evGW@r2SCAN run on Ga2PAs (Pmc21), Al substituting for Ga (site 4 of 4), 6.25% Al (remark: doubtful: differences from other cells or methods may come from unequal k-meshes, smearings or other settings) finished: calculated width of the largest electronic gap close to EF = 1.676 eV, calculated E_gap (HOMO-LUMO) = 1.676 eV; vs expt.: undoped GaP0.5As0.5 (alloy, F-43m): band gap 2.05 eV
HSE06 hybrid DFT run on Be2SeTe (I-42d), (110) surface, 5.7 Å film finished: surface energy per unit area = 0.49 J/m²
r2SCAN meta-GGA run on Ti2ZnO (P21/m), neutral Ti interstitial, 32-atom cell finished: density of electronic states g(E) within roughly 0.4 eV on either side of the Fermi level = 0.597 states/eV per atom
HSE06 hybrid DFT run on Bi₂Mn₂Ca (P3̄m1, #164) finished: calculated width of the largest electronic gap close to EF = 0.929 eV, calculated E_gap (HOMO-LUMO) = 0.929 eV, largest local magnetic moment (spin contribution) = 4.590 μ_B; vs expt.: ordered moment 3.85 μB (trigonal CaAl2Si2-type, for Mn, neutron diffraction)
vdW-DF3-opt2 run on L12 Cu₃Pt(311) surface, 6.6 Å film finished: density of electronic states g(E) within roughly 0.2 eV on either side of the Fermi level = 0.402 states/eV per atom
DFT-LDA run on Pt₄Mo₅ (I4/mmm, #139), neutral vacant platinum site (VPt), 27-atom cell finished: density of electronic states g(E) within roughly 0.4 eV on either side of the Fermi level = 0.879 states/eV per atom
HSE06 hybrid DFT run on GaInP₂ (P4̄m2, #115), neutral vacant phosphorus site (VP) (site 4 of 4), 32-atom cell, from the pure elements (remark: doubtful: it includes the strain energy of another functional's geometry) finished: formation enthalpy = 3.47 eV
HISS run on Na₂GeS₃ (P2₁/c, #14), tellurium-on-sulfur substitution (TeS) (5-fold site), 1 in 12 finished: calculated width of the largest electronic gap close to EF = 3.768 eV, calculated E_gap (HOMO-LUMO) = 3.768 eV
r2SCAN meta-GGA run on ZrNbTe4 (P-3m1), neutral Te-on-Nb antisite, 24-atom cell finished: density of electronic states g(E) within roughly 0.4 eV on either side of the Fermi level = 0.478 states/eV per atom
r2SCAN+D3(BJ)-ATM run on Ga₄InCd₃Zn₄ (I4mm, #107) finished: ΔEf = 0.09 eV/atom
HSE06 hybrid DFT run on keithconnite (Pd₂₀Te₇), nitrogen-on-tellurium substitution (NTe) (12-fold site), 1 in 7 finished: substitution energy E_sub = 5.80 eV
GGA-PBEsol run on NiPtCo₃Fe₅(110) surface (P4mm, #99), 5.8 Å film finished: surface energy per unit area = 2.56 J/m²
r2SCAN meta-GGA run on ZnPdF₆(112̄0) surface (R3̄, #148), 7.5 Å film finished: surface energy per unit area = 0.81 J/m²
HSE06 hybrid DFT run on Mg2Zn2Se3Te (Cm), (010) surface, 6.3 Å film finished: nearest-neighbor distance averaged over all atoms = 2.481 Å, z_max − z_min of the slab's atomic positions = 4.743 Å, shortest interatomic distance = 2.381 Å
GGA-PBEsol run on NbTa₂HfC₄ (Pmm2, #25), neutral vacant hafnium site (VHf), 32-atom cell, from the pure elements (remark: doubtful) finished: formation enthalpy = 6.01 eV
r2SCAN meta-GGA run on CdI2-type PdTe₂, niobium-on-palladium substitution (NbPd), 1 in 9 finished: cell parameter a = 4.015 Å, c-axis lattice parameter = 5.532 Å, ⟨d⟩ from the doped site to its 6 NNs = 2.781 Å, relative change in volume per atom = 3.066 %